## rubidium copper chromium chloride Rb<sub>2</sub>CuCrCl<sub>6</sub> (P-3m1), two-up, one-down spin sequence
HSE06 results
theoretical band gap: 2.20 eV

## C<sub>4</sub>Se<sub>6</sub> (P2<sub>1</sub>/c)
rVV10 results
volume: 22.3 Å³ per atom

## copper nitride Cu<sub>3</sub>N (Pm-3m), -1.6% biaxial strain parallel to (110)
HSE06 results
theoretical smallest direct gap: 1.401 eV
experimental value: Cu3N (cubic anti-ReO3, Pm-3m): smallest direct gap 1.68 eV (film, 300 K, FTIR transmission and reflection)

## strontium nickel silicide Sr<sub>2</sub>Ni<sub>4</sub>Si<sub>3</sub> (I-4m2)
OFR2 results
remark: doubtful: it includes the strain energy of another functional's geometry
formation energy: -0.34 eV per atom

## strontium magnesium telluride Sr<sub>2</sub>MgTe<sub>3</sub> (P-3m1)
TASK results
electron effective mass: 0.37 electron masses

## C<sub>31</sub>H<sub>19</sub>N<sub>3</sub> (Cc), -0.5% biaxial strain parallel to (001)
r²SCAN+D3(BJ) results
remark: doubtful: the cell isn't fully relaxed
theoretical band gap: 2.53 eV

## CdPb3Zn4Se8 (P3m1)
PET-OMAD-S (machine-learned potential) results
formation energy: -0.48 eV per atom

## intermetallic Hf<sub>2</sub>Mo<sub>3</sub> (R-3m)
LDA results
volume: 16.7 Å³ per atom